Calculated properties

ordered Hf₀.₂₅Ti₀.₂₅Zr₀.₅O₂ [P-1, #2]
functional: PW91
remark: doubtful: it includes the strain energy of another functional's geometry
energy of mixing from HfZrO4 and TiZrO4 in the P21/c structure: 8.591 meV/atom

elemental ruthenium (Ru) [Fm-3m, #225], (001) slab, t_film = 9.4 Å
functional: PBE+SOC
density of states within about 0.2 eV of the Fermi level: 1.447 states/eV per atom

cuprite (red copper oxide), (111) slab, t_film = 12.2 Å
functional: PBEsol
theoretical band gap: 0.49 eV
experiment: bulk Cu2O (Pn-3m): band gap 2.1 eV (direct)

CuPt-type In₀.₅Ga₀.₅As, neutral antisite As on the In sublattice, pure-element reservoirs, 28-atom supercell
functional: PET-OMat-S (machine-learned potential)
defect formation energy: 1.34 eV

WPt [P4/mmm, #123]
functional: optB88-vdW
density of states within about 0.2 eV of the Fermi level: 0.736 states/eV per atom
mean Fermi velocity: 4.552 10⁵ m/s

ordered MgGe₀.₅Sn₀.₂₅Si₀.₂₅N₂ [P1, #1]
functional: PBE
density: 4.243 g/cm³
mean distance to the nearest neighbour: 1.905 Å
lattice constant a: 5.235 Å
lattice constant b: 5.603 Å
lattice constant c: 6.690 Å
mean distance from Si to its 4 nearest neighbours: 1.772 Å

RuCoRh [P3m1, #156]
functional: WC
net moment: 0.45 μB/atom

alpha-quartz SiO2 [P3221], (0001) surface, 9.1 Å film
functional: r2SCAN
theoretical band gap: 4.41 eV
experiment: bulk SiO2 (hexagonal, P3121): band gap 8.9 eV (direct)

ordered Hf₀.₅Zr₀.₅GeO₄ [P2, #3]
functional: SevenNet-0 (machine-learned potential)
energy of formation: -2.49 eV/atom

ordered Mg₀.₆Zn₀.₄O [C2/m, #12]
functional: PBE
remark: doubtful: it includes the strain energy of another functional's geometry
energy of formation: -2.02 eV/atom

pyrite-type platinum diantimonide [Pa-3, #205], In-for-Sb substitution, 1 of 16 replaced
functional: PET-OMat-S (machine-learned potential)
substitution energy: 0.57 eV

zincite (zinc monoxide), (10-10) slab, t_film = 5.7 Å
functional: PBE
electron affinity: 4.55 eV
experiment: electron affinity 4.6 eV ((10-10) face)

orthorhombic caesium lead bromide
functional: HSE06
theoretical band gap: 3.70 eV

monostrontium ruthenate (SrRuO₃) [Cmcm, #63], neutral Ru vacancy, pure-element reservoirs, 30-atom supercell
functional: PBEsol
remark: doubtful: it includes the strain energy of another functional's geometry
defect formation energy: 2.63 eV

Mn₃Zn₂Al(110) surface [P4/mmm, #123], t_film = 5.8 Å
functional: MACE-MPA-0 (machine-learned potential)
surface energy: 1.59 J/m2

CuZnO2 [P3m1], (11-20) surface, 8.0 Å film
functional: PBEsol
density of states within about 0.2 eV of the Fermi level: 0.694 states/eV per atom